Simulation summary

Ba2Ru7O18 (No. 2) by DFT (r2SCAN) -> magnetic moment per atom 0.00 Bohr magnetons per atom
Hg2ZnS3 (Cmc21), temperature: 300, bands: hse06, carriers: electrons, doping: 18 by perturbation theory (r2SCAN) -> high-frequency dielectric constant ε_∞ used in the AMSET calculation 7.7
Li3LaBi2 (No. 164) by r2SCAN+rVV10 -> largest eigenvalue of κ_lat (r2SCAN, phonon BTE, T = 300 K) 4.61 W/(m K)
HfTi4N4 (No. 87), gap: HSE06, wavelength: 365, period: 40, width: 12, height: 150 by r2SCAN, with independent particles -> n_film(365 nm) 1.49, extinction coefficient k of the film at 365 nm 2.02
chalcopyrite AgGaS2 (No. 122) by DFT (r2SCAN) (remark: without LO-TO splitting) -> top zone-centre optical mode 358 cm-1; vs experiment: highest zone-centre phonon = 368 cm⁻¹ (a transverse E mode)
LiCrGe2O6 (C2/c) by r2SCAN+U -> crystallographic density D_x 4.47 g/cm3, energy relative to competing phases 43 meV per atom
CaPt3O6 (No. 65) by hybrid DFT (HSE06) -> calculated minimum direct energy gap 1.11 eV
YCu4P2 (No. 136) by DFT (r2SCAN) -> formation enthalpy -0.60 eV/atom